## CuH (copper hydride) (No. 186)
PET-OMAD-S (machine-learned potential) results
volume: 7.7 Å³/atom
measured: volume = 8.36 Å³/atom (diffraction)

## HfTiV2O8 (P1)
GGA-PBEsol results
volume: 10.6 Å³/atom

## Al$_{12}$ZrHf$_{3}$ (No. 38)
GGA-PBEsol results
remark: doubtful: it relaxed to a cell whose proportions differ from the given one's by over 8%
volume: 16.9 Å³/atom

## NiPt$_{2}$CoSi$_{2}$ (No. 160)
PET-OMat-S (machine-learned potential) results
volume: 13.9 Å³/atom

## Pd2GeSi (Pmma)
GGA-PBE results
volume: 15.3 Å³/atom

## MgCo3O4 (C2/m)
GGA-PBEsol results
remark: not the ground state
volume: 9.2 Å³/atom

## pyrite-type zinc diselenide (No. 205)
PET-OMat-S (machine-learned potential) results
volume: 21.6 Å³/atom

## BiAlV (No. 151)
PET-OMat-S (machine-learned potential) results
volume: 18.7 Å³/atom

## SnGeSb2Se2Te3 (Cm)
SevenNet-0 (machine-learned potential) results
volume: 32.1 Å³/atom

## MoW$_{3}$S$_{6}$Te$_{2}$ (No. 6)
PBE+D3(BJ) results
volume: 19.3 Å³/atom

## chalcopyrite silver gallium selenide (No. 122)
PET-MAD-S 1.6+D3(BJ) (machine-learned potential) results
volume: 24.4 Å³/atom
measured: volume = 24.42 Å³/atom (diffraction)

## ZnMgF$_{4}$ (No. 109)
PET-MAD-S 1.6+D3(BJ) (machine-learned potential) results
volume: 11.1 Å³/atom

## famatinite-type Cu$_{3}$SbSe$_{4}$
PET-OMat-S (machine-learned potential) results
volume: 23.3 Å³/atom
measured: volume = 22.59 Å³/atom (diffraction)

## Al$_{4}$Ti (No. 12)
LDA results
volume: 15.3 Å³/atom

## Sn$_{2}$Rb$_{2}$O$_{3}$ (No. 166)
SCAN results
volume: 23.0 Å³/atom
measured: volume = 23.07 Å³/atom (diffraction)

## Ca6AuMg (C2/m)
SevenNet-l3i5 (machine-learned potential) results
volume: 34.6 Å³/atom